* PdCuSnBi (Pmm2): GGA-PBE average volume per atom 21.5 Å³/atom
* hexagonal Sc<sub>5</sub>Al<sub>3</sub>N<sub>8</sub> (P-6m2), ordered P-6m2 structure with 25% unlike-atom pairs: r²SCAN average volume per atom 12.2 Å³/atom
* rhombohedral LuInGa<sub>2</sub>O<sub>6</sub> (R3): MACE-MPA-0 (machine-learned potential) average volume per atom 11.7 Å³/atom
* weberite-type Y<sub>3</sub>TaO<sub>7</sub> (C222<sub>1</sub>), uniaxial strain ε = +2% along [010]: CHGNet 0.3.0 (machine-learned potential) average volume per atom 13.9 Å³/atom; vs measured: unstrained Y3TaO7 (C2221): volume = 13.17 Å³/atom (diffraction)
* anatase TiO2 (I41/amd), -2% biaxial strain in the (110) plane: GFN1-xTB (tight binding) average volume per atom 9.9 Å³/atom; vs measured: unstrained TiO2 (I41/amd): volume = 12.01 Å³/atom (diffraction)
* scheelite-type CaWO<sub>4</sub>, -3% (001) biaxial strain: GGA-PBE average volume per atom 13.0 Å³/atom; vs measured: unstrained CaWO4 (I41/a): volume = 13.04 Å³/atom (298 K, diffraction)
* trigonal CaMn<sub>2</sub>PAs (P3m1), at 8 GPa: r2SCAN+rVV10 average volume per atom 18.3 Å³/atom
* hexagonal K<sub>2</sub>Be<sub>2</sub>AsSb (P-6m2): GGA-PBE average volume per atom 25.7 Å³/atom
* tetragonal KMgSb (P4/nmm), -1.5% (001) biaxial strain: rSCAN average volume per atom 31.4 Å³/atom; vs measured: unstrained KMgSb (P4/nmm): volume = 31.65 Å³/atom (diffraction)
* tetragonal FeCoPt<sub>3</sub>Ni<sub>3</sub> (P-4m2): LDA average volume per atom 12.2 Å³/atom
* tetragonal Si<sub>5</sub>C<sub>2</sub>Ge<sub>3</sub> (I-4m2): GGA-PBEsol average volume per atom 16.1 Å³/atom
* rhombohedral ScIn<sub>2</sub>GaO<sub>6</sub> (R3), uniaxial strain ε = -0.8% along [11-20]: LDA average volume per atom 11.3 Å³/atom
* monoclinic SnZnO<sub>2</sub> (Pm): r2SCAN+D3(BJ) average volume per atom 14.7 Å³/atom
* HfZrS2Se2 (P-3m1): LDA average volume per atom 22.2 Å³/atom
* trigonal SrCa<sub>2</sub>F<sub>6</sub> (P-3m1), -2.4% (0001) biaxial strain: GGA-PBE average volume per atom 14.6 Å³/atom
* tetragonal ZrTiO<sub>4</sub> (I-4m2), -0.8% (001) biaxial strain: GGA-PBEsol average volume per atom 12.7 Å³/atom
* tetragonal TiTaO<sub>4</sub> (P-4m2): GGA-PBE average volume per atom 10.5 Å³/atom
* tetragonal Pd6AlBi (P4/mmm), uniaxial [001] strain of -1%: PET-MAD-S 1.6 (machine-learned potential) average volume per atom 15.9 Å³/atom
* V3B2 (P4/mbm): r²SCAN average volume per atom 9.8 Å³/atom; vs measured: volume = 10.02 Å³/atom (diffraction)
* HfPtS4 (P2/m): optB88-vdW average volume per atom 20.8 Å³/atom
* trigonal In<sub>6</sub>N<sub>5</sub>P (P3m1): PET-OMAD-S (machine-learned potential) average volume per atom 16.9 Å³/atom
* monoclinic Li<sub>2</sub>TiO<sub>3</sub> (C2/c), -0.8% (001) biaxial strain: rigid-ion Morse (force field) average volume per atom 8.8 Å³/atom
* monoclinic SnCrO<sub>5</sub> (Pm): GGA-PBEsol average volume per atom 12.1 Å³/atom
* rhombohedral LaSb<sub>5</sub>O<sub>12</sub> (R-3m), +1.5% (0001) biaxial strain: PET-OMat-S (machine-learned potential) average volume per atom 15.0 Å³/atom; vs measured: unstrained LaSb5O12 (R-3m): volume = 13.96 Å³/atom (293 K, diffraction)
* CdI2-type SnSe<sub>2</sub>, uniaxial strain ε = +1% along [1-100]: r2SCAN+rVV10 average volume per atom 26.5 Å³/atom; vs measured: unstrained SnSe2 (P-3m1): volume = 25.73 Å³/atom (diffraction)
* tetragonal BiRuO<sub>3</sub> (P4mm), at 20 GPa: rev-vdW-DF2 average volume per atom 11.5 Å³/atom
* hexagonal MgZnSe<sub>2</sub> (P6<sub>3</sub>mc), ordered P3m1 structure with 50% unlike-atom pairs: GGA-PBEsol average volume per atom 24.8 Å³/atom
* cubic AlSb (F-43m): LDA average volume per atom 28.4 Å³/atom; vs measured: volume = 28.86 Å³/atom (diffraction)
* orthorhombic NaNbO<sub>3</sub> (Amm2): GGA-PBE average volume per atom 12.7 Å³/atom; vs measured: NaNbO3 (Pbcm): volume = 11.92 Å³/atom (diffraction)
* HgZnS2 (P3m1): PET-OMat-S (machine-learned potential) average volume per atom 23.4 Å³/atom
* TaWMo2P4 (Cm): GGA-PBE average volume per atom 14.9 Å³/atom
* tetragonal Sb (P4/mmm): r2SCAN+D4 average volume per atom 29.0 Å³/atom; vs measured: Sb (R-3m): volume = 29.96 Å³/atom (4 K, diffraction)